## S2Zr (I4_1/amd)
DFT (PBEsol) results
calculated density: 3.740 g/cm^3
avg. NN distance rNN: 2.527 Å
unit-cell parameter a: 5.045 Å
length of lattice vector c: 10.84 Å
smallest separation between any zirconium atom and another atom: 2.527 Å
experiment: S2Zr (P-3m1): density = 3.82 g/cm³ (pycnometry)

## Al2AsN (P4/mmm), uniaxial ε_[100] = -4.5%, ε⊥ = 0
PET-MAD-S 1.6 (machine-learned potential) results
wavenumber of the lowest-lying optical phonon at the Brillouin zone centre (negative if imaginary): -354.0 cm-1

## Ba2O6ScTa (P4/mmm), ordered P4/mmm structure with 67% unlike-atom pairs
DFT (r2SCAN) results
remark: doubtful: it includes the strain energy of another functional's geometry
relative energy vs. Pmm2 ordering: -38.14 meV atom⁻¹

## BMg6NZn2 (P4/mmm)
PBE+D3 results
remark: doubtful: it includes the strain energy of another functional's geometry
E_form: -0.04 eV atom⁻¹

## Al3AsP2 (C222)
DFT (PBEsol) results
E_form: -0.52 eV atom⁻¹

## O3SiZn (C2/m), at 6 GPa
SevenNet-l3i5 (machine-learned potential) results
cell volume per atom: 9.6 Å^3/atom
experiment: O3SiZn (C2/c) at ambient pressure: volume = 11.05 Å³/atom (diffraction)

## GaSe, nanosheet, uniaxial strain of +0.5% parallel to the shortest primitive vector
DFT (PBE) results
remark: without LO-TO splitting
maximum zone-center phonon frequency (no LO-TO splitting): 293 cm-1

## CdGeP2 (R3m)
DFT (PBEsol) results
DOS near EF (about ±0.2 eV): 0.260 states/eV per atom

## β-Sn (I4_1/amd), -1.5% isotropic strain within the (001) plane
CHGNet 0.3.0 (machine-learned potential) results
cell volume per atom: 29.9 Å^3/atom
experiment: unstrained Sn (I41/amd): volume = 27.06 Å³/atom (298 K, diffraction)

## Al4SSeTe2 (P3m1), +1.6% isotropic strain within the (0001) plane
PBE+D3(BJ) results
wavenumber of the lowest-lying optical phonon at the Brillouin zone centre (negative if imaginary): 23.93 cm-1

## BaCaO6Ti2 (P4mm), -3% isotropic strain within the (001) plane
rigid-ion Morse (force field) results
remark: doubtful: it relaxed to a cell whose proportions differ from the given one's by over 8%
E_strained − E_unstrained: 19.34 meV atom⁻¹
⟨σ∥⟩ (tension positive): -8.965 GPa

## AgF2H (R-3m)
RPBE results
GH: 2.58 GPa
E_VRH: 7.52 GPa
elastic modulus C11: 33.39 GPa
elastic modulus C12: 26.14 GPa
elastic modulus C13: 24.36 GPa

## Co2NiS4 (Fd-3m), ε_biax = -3.6% in the (110) plane, all other strains zero
DFT (PBE) results
DOS near EF (about ±0.4 eV): 0.455 states/eV per atom

## trigonal Te (P3121)
MACE-MPA-0 (machine-learned potential) results
remark: doubtful: it relaxed to a cell whose proportions differ from the given one's by over 8%
cell volume per atom: 32.6 Å^3/atom
experiment: volume = 33.77 Å³/atom (diffraction)

## C6GeSi5 (P3m1)
RPBE results
calculated Eg (direct): 3.147 eV

## B2Fe (Pnma), +1% isotropic strain within the (010) plane
DFT (r2SCAN) results
cell volume per atom: 7.2 Å^3/atom
experiment: unstrained B2Fe (P6/mmm): volume = 8.12 Å³/atom (diffraction)

## MoN2Zr (P-6m2), +2% isotropic strain within the (0001) plane
DFT (LDA) results
DOS near EF (about ±0.2 eV): 0.278 states/eV per atom
Fermi velocity averaged over the Fermi surface: 2.359 10⁵ m/s

## As8B5Sb3 (Pm), in the unit cell of Al3B5As8
revTPSS results
calculated energy band gap: 0.00 eV

## O3PbZr (P4mm), ε_biax = +1.5% in the (001) plane, all other strains zero
DFT (PBEsol) results
remark: without LO-TO splitting
maximum zone-center phonon frequency (no LO-TO splitting): 529 cm-1

## Mo4SSe7 (Pm), -2.4% uniaxial strain along [100]
GFN1-xTB (tight binding) results
remark: doubtful: it relaxed to a cell whose proportions differ from the given one's by over 8%
conduction-band effective mass: 1.12 mₑ

## CaFe2O6Sr (P4/mmm)
DFT (PBE) results
cell volume per atom: 11.1 Å^3/atom

## LaNi2As2 (I4/mmm)
DFT (PBE) results
E_form: -0.81 eV atom⁻¹

## Co4Fe5Pd (P4/mmm), -0.5% isotropic strain within the (001) plane
DFT (LDA) results
total magnetic moment per atom: 2.06 μ_B/atom

## zeta′-Au5Sn
DFT (PBE) results
E_form: -0.01 eV atom⁻¹
experiment: formation enthalpy = -34.8 kJ/mol, or -0.0601 eV/atom (ζ′, hcp)

## Cd3MgCo2O6 (P31m)
DFT (PBEsol) results
remark: not the ground state
cell volume per atom: 13.7 Å^3/atom

## half-Heusler CoSbTi (F-43m)
SevenNet-0 (machine-learned potential) results
cell volume per atom: 17.1 Å^3/atom

## Ta5W2C7 (R-3m), +2.25% biaxial strain in the (0001) plane
DFT (PBE) results
DOS near EF (about ±0.4 eV): 0.380 states/eV per atom
E_strained − E_unstrained: 19.58 meV atom⁻¹
⟨σ∥⟩ (tension positive): 12.37 GPa

## Mg2O3Zn (P-6m2), +1.2% strain applied along the [1-100] axis
DFT (PBE) results
average transverse strain: -0.450 %

## AsK (P2_12_12_1), at 3 GPa
PET-OMAD-S (machine-learned potential) results
cell volume per atom: 27.0 Å^3/atom
experiment: AsK (P212121) at ambient pressure: volume = 31.13 Å³/atom (293 K, diffraction)

## AlGaIn4P6 (Pm)
HSE06@PBE results
calculated energy band gap: 1.54 eV

## ferrite (Fe)
DFT (PBE) results
bulk elastic modulus: 195 GPa
experiment: bulk modulus = 168 GPa (bcc)

## ordered Ge0.25Si0.75O2 (Immm), -0.75% isotropic strain within the (001) plane
DFT (LDA) results
calculated Eg (direct): 3.925 eV